First-principles data

[PW91] GaHO2, 2D slab, on the lattice of AuHO2: frequency of the lowest Γ-point optical mode (negative values denote imaginary frequencies) = 157.3 cm^-1
[PET-MAD-S 1.6 (machine-learned potential)] cubic elpasolite cesium sodium yttrium fluoride: frequency of the lowest Γ-point optical mode (negative values denote imaginary frequencies) = 79.39 cm^-1
[LDA] 1T-hafnium diselenide [P-3m1]: frequency of the lowest Γ-point optical mode (negative values denote imaginary frequencies) = 95.33 cm^-1
[PET-OMat-S (machine-learned potential)] yttrium ruthenium tin silicide YRu3SnSi [P-6m2]: frequency of the lowest Γ-point optical mode (negative values denote imaginary frequencies) = -44.38 cm^-1
[SevenNet-0 (machine-learned potential)] GeSiO3 [Amm2]: frequency of the lowest Γ-point optical mode (negative values denote imaginary frequencies) = -94.82 cm^-1
[PBE] sodium lithium tantalum selenide NaLiTa2Se6 [R3]: frequency of the lowest Γ-point optical mode (negative values denote imaginary frequencies) = 40.67 cm^-1
[PET-MAD-S 1.6 (machine-learned potential)] cesium silver oxide CsAg3O2 [P-3m1]: frequency of the lowest Γ-point optical mode (negative values denote imaginary frequencies) = 33.41 cm^-1
[PBEsol] Sr2ZrTiO6 [P4/mmm]: frequency of the lowest Γ-point optical mode (negative values denote imaginary frequencies) = -251.7 cm^-1
[PET-OMAD-S (machine-learned potential)] cadmium mercury selenide Cd2HgSe3 [I-4m2]: frequency of the lowest Γ-point optical mode (negative values denote imaginary frequencies) = 27.34 cm^-1
[PBEsol] YGaN2 [P3m1]: frequency of the lowest Γ-point optical mode (negative values denote imaginary frequencies) = 36.29 cm^-1, average high-frequency dielectric constant = 7.104, n∞ (orientational average) = 2.665
[PW91] WRu intermetallic [P4/mmm]: frequency of the lowest Γ-point optical mode (negative values denote imaginary frequencies) = 133.4 cm^-1
[SevenNet-l3i5 (machine-learned potential)] lithium scandium vanadium sulfide LiScVS4 [P2/m]: frequency of the lowest Γ-point optical mode (negative values denote imaginary frequencies) = -51.86 cm^-1
[PBE] cubic perovskite potassium zinc fluoride [Pm-3m], -0.8% uniaxial strain along [001]: frequency of the lowest Γ-point optical mode (negative values denote imaginary frequencies) = 114.8 cm^-1, average high-frequency dielectric constant = 2.376, n∞ (orientational average) = 1.541, optical anisotropy Δn (ne − no) = 0.000; vs lab value: unstrained KZnF3 (Pm-3m): electronic permittivity = 2.17 (single crystal, infrared reflectivity at room temperature), refractive index = 1.53 (at 589 nm)
[PET-OMat-S (machine-learned potential)] hafnium tantalum niobium nitride HfTaNbN3 [Imm2]: frequency of the lowest Γ-point optical mode (negative values denote imaginary frequencies) = -87.51 cm^-1
[PBEsol] In2AlSbAs2 [P3m1], +0.8% biaxial strain in the (0001) plane: frequency of the lowest Γ-point optical mode (negative values denote imaginary frequencies) = 28.81 cm^-1
[PET-MAD-S 1.6 (machine-learned potential)] ScIn2YN4 [P3m1]: frequency of the lowest Γ-point optical mode (negative values denote imaginary frequencies) = 78.79 cm^-1